crystal; symmetry; expt.; theory; remark; result
breathing pyrochlore LiInCr4O8; -; -; DFT-r2SCAN; -; "largest atom-resolved magnetic moment 2.39 Bohr magnetons; μ_0M 0.00 T; magnetic energy difference ΔE = E_other − E_FM (lowest-energy other order) -27 meV per magnetic atom"
SrLaMgRuO6; P2_1/m, No. 11; -; DFT-r2SCAN; -; "largest atom-resolved magnetic moment 1.52 Bohr magnetons; μ_0M 0.00 T; magnetic energy difference ΔE = E_other − E_FM (lowest-energy other order) -35 meV per magnetic atom"
LiNiN; P2_1/c, No. 14; -; r²SCAN+rVV10; the magnetic order is undecided; "largest atom-resolved magnetic moment 0.22 Bohr magnetons; μ_0M 0.00 T; magnetic energy difference ΔE = E_other − E_FM (lowest-energy other order) -3 meV per magnetic atom"
Li3Ru2F12; Cmm2, No. 35; -; r²SCAN+rVV10; -; "largest atom-resolved magnetic moment 1.44 Bohr magnetons; μ_0M 0.30 T; abs((N_↑ − N_↓)/(N_↑ + N_↓)) at E_F 100 %; magnetic energy difference ΔE = E_other − E_FM (lowest-energy other order) 0.1 meV per magnetic atom"
CeAu4Ga2; I4/mmm, No. 139; -; DFT-r2SCAN; the magnetic order is undecided; "largest atom-resolved magnetic moment 1.00 Bohr magnetons; μ_0M 0.09 T; abs((N_↑ − N_↓)/(N_↑ + N_↓)) at E_F 14 %; magnetic energy difference ΔE = E_other − E_FM (lowest-energy other order) 0.0 meV per magnetic atom"
Na4Mn4P3N; Cmcm, No. 63; -; DFT-r2SCAN; -; "largest atom-resolved magnetic moment 3.72 Bohr magnetons; μ_0M 0.00 T; magnetic energy difference ΔE = E_other − E_FM (lowest-energy other order) -530.2 meV per magnetic atom"
MnPtZn; Pnma, No. 62; -; DFT-r2SCAN; -; "largest atom-resolved magnetic moment 3.96 Bohr magnetons; μ_0M 0.00 T; abs((N_↑ − N_↓)/(N_↑ + N_↓)) at E_F 0.0 %; magnetic energy difference ΔE = E_other − E_FM (lowest-energy other order) -75 meV per magnetic atom"
Cs2CdVF6; Fm-3m, No. 225; -; r²SCAN+U; the magnetic order is undecided; "largest atom-resolved magnetic moment 2.31 Bohr magnetons; μ_0M 0.21 T; magnetic energy difference ΔE = E_other − E_FM (lowest-energy other order) 0.0 meV per magnetic atom"
CsMnBr3; P63/mmc; ordered moment = 3.3 μB (for Mn, neutron diffraction); r²SCAN+rVV10; -; "largest atom-resolved magnetic moment 4.46 Bohr magnetons; μ_0M 0.00 T; magnetic energy difference ΔE = E_other − E_FM (lowest-energy other order) -38 meV per magnetic atom"
Ni2O(OH)3; C2/m; -; DFT-r2SCAN; -; "largest atom-resolved magnetic moment 1.65 Bohr magnetons; μ_0M 0.00 T; magnetic energy difference ΔE = E_other − E_FM (lowest-energy other order) -2 meV per magnetic atom"
Cr3O8; P-1, No. 2; -; DFT-r2SCAN; -; "largest atom-resolved magnetic moment 1.55 Bohr magnetons; μ_0M 0.00 T; magnetic energy difference ΔE = E_other − E_FM (lowest-energy other order) -8 meV per magnetic atom"
Rb4Cr3Cl10; C2; -; r²SCAN+U+rVV10; the magnetic order is undecided; "largest atom-resolved magnetic moment 3.41 Bohr magnetons; μ_0M 0.10 T; magnetic energy difference ΔE = E_other − E_FM (lowest-energy other order) -32 meV per magnetic atom"